DFT results

Formula, Space group, System, Method, Remark, Result, observed
D019 Ti3Ga, P63/mmc, (0001)-plane biaxial strain: -1.5%, PET-OMat-S (machine-learned potential), -, frequency of the lowest Γ-point optical mode (negative values denote imaginary frequencies) 133.1 cm^-1, -
NbV3Si3Ge, Pm, -, r²SCAN, -, computed bandgap energy 0.00 eV, -
cobalt nickel silicide CoNiSi2, Pmc21, external pressure of 6 GPa, MACE-MPA-0 (machine-learned potential), -, atomic volume 11.5 Å³/atom, -
tetragonal BaFe2As2, I4/mmm, -, GGA-PBE, doubtful, atomic volume 19.8 Å³/atom, "volume 20.43 Å³/atom (293 K, diffraction)"
zirconium titanium vanadium silicide Zr2TiVSi4, Pmm2, external pressure of 3 GPa, LAK, -, average DOS within approximately ±0.2 eV of the Fermi level 0.442 states/eV per atom, -
iron silicide Fe2Si5, P4/mmm, "under biaxial strain of +3% in the (001) plane, other dimensions fixed", GGA-PBE, -, "strain-induced change in total energy 25.08 meV per atom; average in-plane normal stress (+ tensile, − compressive) 9.339 GPa", -
TiTaCo6, P4/mmm, +1.2% uniaxial strain along [100], DFT-LDA, -, average DOS within approximately ±0.2 eV of the Fermi level 1.102 states/eV per atom; strain-induced change in total energy 1.118 meV per atom; uniaxial stress (tension positive) 2.812 GPa, -
Li-Ag compound LiAg2, P-62m, -3.6% [1-100] uniaxial strain, MACE-MPA-0 (machine-learned potential), -, strain-induced change in total energy 4.106 meV per atom; uniaxial stress (tension positive) -2.109 GPa, -